DFT results

r2SCAN meta-GGA gives Ir₁₆GaSi₁₅ [Cm] a modulus of rigidity of 92 GPa and an E-modulus of 241 GPa.
HSE06 (on a learned potential's structures, which DFT didn't relax again where its forces were small, with any size correction from that potential's own relaxations, and in HSE06's lattice) predicts that CdSb₂O₆ [P4₂/mnm] (remark: here with no correction for the supercell's size) has a HSE06 migration energy for vacancy-mediated O diffusion along the most favorable pathway of 0.96 eV.
HSE06 hybrid DFT predicts that Ca₈La₈Mn₇Fe₈ZrO₄₈ [P1] has a mean atomic volume of 11 Å³/atom.
r2SCAN meta-GGA gives Va_Al⁰ in V₄AlC₃ MAX phase (Al-rich) a defect formation energy of 2.5 eV.
r2SCANh gives Lu6In5AlO18 [Cm] a computed minimum direct band gap of 3.48 eV, a computed E_g^SOC of 3.35 eV, a density of 8.23 g/cm^3 and an E_compound − E_competing phases of 36 meV per atom.
r2SCAN+rVV10 predicts that ThNI (thorium nitride iodide) [P4/nmm] has a modulus of rigidity of 29 GPa and an E-modulus of 70 GPa.
r2SCAN meta-GGA gives CoNi₂ [Immm] a density of 9.24 g/cm^3, an E_compound − E_competing phases of 6 meV per atom, a cohesive energy (E_coh) of 4.69 eV/atom and a D(E_F) of 0.75 per eV per atom.
a hydrogen-like model (on r2SCAN+rVV10's band mass) gives P on Te's site in MgCd3Te4 [Amm2] (remark: a hydrogen-like estimate) a defect acceptor level above the valence band edge of 0.07 eV and a trap depth of the deepest defect level, relative to the nearest band edge of 0.07 eV.
r2SCAN+rVV10 gives CuInSnS₄ [I4̄] a net magnetization of 0.0 μ_B/atom.
HSE06 hybrid DFT gives NdNb2O6F [Imma] (remark: 4f levels left out) a computed band-gap energy of 4.0 eV.
r2SCAN+rVV10 predicts that Mg₆PdIn₃ [P2₁/m] has an elongation of the Wulff polyhedron of 1.02, a flatness of the equilibrium crystal habit of 1.052, an area fraction of the dominant facet family in the Wulff shape of 34 %, a weighted surface energy of the Wulff shape of 0.77 J m-2, a formation energy E_f of 5 nm NPs of -0.093 eV/atom and a sphericity of the equilibrium crystal shape of 0.93.
r2SCAN meta-GGA gives Cu₂GeO₃ [Cc] a modulus of rigidity of 24 GPa and an E-modulus of 65 GPa.
a search for hops corrected in HSE06 (with a learned potential, which alone relaxed some or all structures) predicts that kotoite (trimagnesium diborate) has a 3D migration barrier of interstitial H (HSE06) of 1.005 eV.
r2SCAN meta-GGA predicts that a neutral Zn vacancy in Zn3Te2Se [Cc] (Zn-rich) has a defect formation energy of 2.8 eV.
r2SCAN meta-GGA predicts that monticellite (CaMgSiO4) [Pnma] has a mean atomic volume of 12 Å³/atom. Experimentally, it has a volume of 12.24 Å³/atom (diffraction).
optB86b-vdW predicts that Ge₂Te₃ [P3̄1m] has an area-normalized exfoliation energy of 26.7 meV/Å^2.
r2SCAN meta-GGA gives MnP-type vanadium monoarsenide (no spin) a mean atomic volume of 15 Å³/atom.
r2SCAN meta-GGA gives chalcopyrite-type CuPN₂ (no spin) a density of 5.32 g/cm^3 and a cohesive energy (E_coh) of 4.48 eV/atom.
r2SCAN meta-GGA predicts that CuSbAs₂ [P2₁/c] has a density of 5.74 g/cm^3, an E_compound − E_competing phases of 33 meV per atom, a cohesive energy (E_coh) of 3.02 eV/atom and a D(E_F) of 0.07 per eV per atom.
r2SCAN+D4 predicts that TiTe₅ [Cmcm] has a mean atomic volume of 32 Å³/atom.
r2SCAN meta-GGA predicts that Lu₂CoAl₄Ge₂ [I4/mmm] has a density of 6.96 g/cm^3, an E_compound − E_competing phases of -50 meV per atom, a cohesive energy (E_coh) of 4.58 eV/atom and a D(E_F) of 0.18 per eV per atom.
r2SCAN meta-GGA predicts that the (111̄) V₅C₂ surface [C2/c] has a WF of 3.7 eV.
r2SCAN meta-GGA predicts that TmRu3B2 [P6/mmm] (remark: 4f moments left out) has a net magnetization of 0.0 μ_B/atom.
r2SCAN+rVV10 gives Zn₃BeTe₄ [P4̄3m] a density of 5.58 g/cm^3, an E_compound − E_competing phases of 12 meV per atom and a cohesive energy (E_coh) of 2.87 eV/atom.